Simulation summary

| Crystal | Space group | Case | Method | Volume [Å³ per atom] | observed |
|---|---|---|---|---|---|
| MoAs$_{2}$ | P6$_{3}$/mmc | - | DFT-LDA | 18.3 | MoAs2 (C2): volume = 16.77 Å³/atom (diffraction) |
| Ti$_{3}$Sn | Pmmn | - | r²SCAN | 17.9 | - |
| RhLiZnGa | Pm | periodic 1/1 multilayer | GGA-PBEsol | 13.6 | - |
| Y$_{2}$AgMg | Fm-3m | - | PET-OMat-S (machine-learned potential) | 25.7 | - |
| BaPdRuGe2 | I-4m2 | - | PET-OMAD-S (machine-learned potential) | 20.7 | - |
| Zr4Ta2BiSb | P4/mmm | 1 + 1 superlattice | PET-MAD-S 1.6 (machine-learned potential) | 21.7 | - |
| Pb$_{3}$SnSe$_{4}$ | C2/m | - | HSE | 28.8 | - |
| LiCu$_{2}$Pd$_{2}$In | P-4m2 | periodic 2/2 multilayer | PET-MAD-S 1.6 (machine-learned potential) | 15.5 | - |
| ordered ZrSi$_{0.5}$Ge$_{0.5}$ | Pmc2$_{1}$ | periodic 1/1 multilayer | PET-MAD-S 1.6 (machine-learned potential) | 18.3 | - |
| ordered TaMo$_{1.5}$W$_{1.5}$ | Pmmn | periodic 2/2 multilayer | PET-OMAD-S (machine-learned potential) | 16.0 | - |
| NiCo$_{3}$Al$_{2}$ | P4/mmm | - | PET-OMat-S (machine-learned potential) | 11.4 | - |
| AgAuO$_{2}$ | P2$_{1}$/m | periodic 2/2 multilayer | r2SCAN+D3(BJ) | 14.2 | - |
| TiAlB$_{4}$ | P6/mmm | periodic 1/1 multilayer | PET-MAD-S 1.6 (machine-learned potential) | 8.4 | - |
| Ca$_{2}$Ni$_{3}$CuSi$_{2}$ | P3m1 | - | GGA-PBEsol | 16.7 | - |
| Sc2SbS | R-3m | - | HSE12s | 21.1 | - |
| ZrVTe4 | P-3m1 | 1 + 1 superlattice | BEEF-vdW | 29.3 | - |